Computed values

La4Ga3FeO12 (P-1) by HSE06 → Debye temperature from elastic constants 514.1 K
HgBH5 (C2/c, #15) by HSE06 → V/N 10.9 A^3/atom
Ta-Bi compound Ta3Bi4 (I4/mmm, #139) by MACE-MPA-0 (machine-learned potential) → VRH shear modulus G 9.91 GPa, Young's modulus E in the Hill approximation 26.32 GPa, elastic stiffness constant C11 82.15 GPa, elastic stiffness constant C12 46.57 GPa, elastic stiffness constant C13 12.32 GPa, elastic stiffness constant C33 15.46 GPa
Sc-Ni compound ScNi2 (Fd-3m, #227) by PET-MAD-S 1.6 (machine-learned potential) → V/N 13.4 A^3/atom [experimental value: volume = 13.84 Å³/atom (diffraction)]
Zr-Ni-Au compound Zr5Ni2Au (P-4m2, #115) by GAM → ΔEf -0.02 eV atom⁻¹
HfAu5 (Cmmm) by PET-OMat-S (machine-learned potential) → ΔEf -0.29 eV atom⁻¹
VF3, sheet by r2SCAN → ⟨dNN⟩ 1.949 Å, geometric thickness (center to center of the outermost atoms) 2.054 Å, lattice constant a 5.334 Å, ⟨d⟩ from the F site to its 2 NNs 1.949 Å
NiAgCu6 (P2/m) by mBEEF (remark: doubtful: it includes the strain energy of another functional's geometry) → ΔEf 0.07 eV atom⁻¹